Within r²SCAN+rVV10, monoclinic WO₂ is found to have a lattice parameter along the a axis of 5.546 Å, a lattice constant b of 4.905 Å, a unit cell dimension c of 5.657 Å and a unit-cell angle β of 120.73 deg. In the lab, it shows a = 4.86, c = 2.77 Å (distorted rutile, rutile-type tetragonal cell of distorted structure, on the paper's own axes).

Within r²SCAN+U, rock-salt SmTe (space group Fm-3m) (4f electrons in the valence) is found to have a sound velocity, longitudinal of 3.29 km s⁻¹, a transverse sound velocity of 1.95 km s⁻¹ and a θD of 190 K. Measurements on it find a Debye temperature of 151 K (NaCl type, 298 K, diffraction, X-ray Debye-Waller factors).

dolomite CaMg(CO3)2 (space group R-3) was studied in HSE06, Reuss's bound, as under hydrostatic pressure, where its bulk modulus B0 equals 90 GPa. In the lab, CaMg(CO3)2 (R-3) shows a bulk modulus of 94.9 GPa (dolomite, isotropic polycrystal average).

Within PBE+D3, NaCeP2Se6 (space group P21/c) is found to have a lattice parameter along the a axis of 11.966 Å, a lattice constant b of 7.608 Å, a unit cell dimension c of 11.570 Å and a unit-cell angle β of 111.64 deg.

Within r²SCAN+D3, rock-salt LaS (space group Fm3̄m) (remark: without LO-TO splitting) is found to have a highest Γ-point phonon frequency of 265 cm^-1.

Within GGA-PBEsol, Y5Pb3 (space group P63/mcm) is found to have a lattice parameter along the a axis of 8.952 Å and a unit cell dimension c of 6.549 Å.

Within r²SCAN+D3, rock-salt SrS (space group Fm3̄m) is found to have a top Γ-point phonon frequency ν_max with the long-range dipole-dipole (LO-TO) correction of 294 cm^-1 and a longitudinal-optical (LO) phonon frequency at the Brillouin zone center of 294 cm^-1. When it is measured, the zone-centre LO phonon is 284 cm⁻¹ (NaCl type).

Within r²SCAN, with HSE06's ε∞, ordered scheelite-type Bi₃FeMo₂O₁₂ is found to have an εs of 26.7.

Within B3LYP, hcp Re is found to have a C33 of 681 GPa, a C44 of 127 GPa and a C66 of 201 GPa. When it is measured, the C33 is 683 GPa (hexagonal, single crystal, 298 K), the C44 is 161 GPa (hcp) and the C66 is 171.4 GPa (hexagonal, single crystal, 298 K).

Within r²SCAN, SbO₂ (space group Pna2₁) is found to have an E_coh of 4.20 eV atom⁻¹. Measurements on SbO2 (phase not stated) find a cohesive energy of 4.1853 eV per atom (0 K).

Within r²SCAN+D4, K₃Ta₂AsS₁₁ (space group Cc) is found to have a lattice parameter along the a axis of 14.357 Å, a lattice constant b of 12.500 Å, a unit cell dimension c of 9.530 Å and a unit-cell angle β of 100.14 deg.

the thallium tantalum sulfide Tl₃TaS₄ (space group I4̄3m) was studied in rev-vdW-DF2, where its lattice parameter along the a axis equals 7.694 Å. As measured, it has a = 7.67 Å (diffraction).

Within r²SCAN, Nd2Ti2O7 (space group P21) is found to have a lattice parameter along the a axis of 7.671 Å, a lattice constant b of 5.488 Å, a unit cell dimension c of 13.108 Å and a unit-cell angle β of 98.49 deg. In the lab, it shows a = 7.675, b = 5.466, c = 13.005 Å (monoclinic layered perovskite, ceramic, X-ray diffraction, on the paper's own axes).

Within vdW-DF-cx, K3GdF6 (space group P21/c) (remark: without LO-TO splitting) is found to have a highest Γ-point phonon frequency of 448 cm^-1.

Ba₃InS₄Cl (space group I4/mcm) was studied in r²SCAN, where its mean atomic volume equals 28.5 Å3/atom. In experiments on it, the volume is 27.93 Å³/atom (296 K, diffraction).

the sodium indium oxide NaInO₂ (space group R3̄m) was studied in LAK, where its calculated VBM–CBM gap equals 2.82 eV. Measurements on NaInO2 (R-3m) find a band gap of 3.9 eV (rhombohedral delafossite, powder, diffuse reflectance spectroscopy).

Within vdW-DF2, skutterudite CoP₃ is found to have a lattice parameter along the a axis of 7.974 Å. Measurements on it find a = 7.706 Å (skutterudite).

elpasolite Cs₂AgBiBr₆ was studied in HSE, where its C33 equals 33.5 GPa, its C44 equals 7.0 GPa and its C66 equals 7.0 GPa. Measurements on it find a C44 of 10.1 GPa (single crystal, 293 K, Brillouin light scattering).

Within G₀W₀@r²SCAN, rhombohedral B4C (space group R-3m) (on the r2SCAN structure) is found to have a calculated VBM–CBM gap of 2.64 eV. Experimentally, B4C (R-3m) has a band gap of 2.09 eV (optical measurements).

the potassium niobium oxide KNb₃O₈ (space group Cmcm) was studied in vdW-DF2, where its lattice parameter along the a axis equals 3.858 Å, its lattice constant b equals 21.666 Å and its unit cell dimension c equals 9.166 Å. When it is measured, a = 3.799, b = 21.16, c = 8.903 Å (diffraction, on the paper's own axes).

Within GGA-PBEsol, ZnTe (space group F-43m) is found to have a formation energy per atom of -0.40 eV atom⁻¹. Experiment gives ZnTe (F-43m) a formation enthalpy of -120.5 kJ/mol, or -0.6244 eV/atom (zincblende, 298 K).

the cobalt gallium oxide CoGa₂O₄ (space group Imma) was studied in B3LYP, where its Co spin magnetic moment ms equals 2.58 Bohr magnetons.

Within LC-ωPBE, 1:2 ordered perovskite Ba₃MgTa₂O₉ (on the r2SCAN structure) is found to have a calculated VBM–CBM gap of 10.37 eV.

ZnCr2O4 (space group Fd-3m) was studied in RPBE (remark: in its own antiferromagnetic order), where its magnetic moment per atom equals 0.00 μB per atom.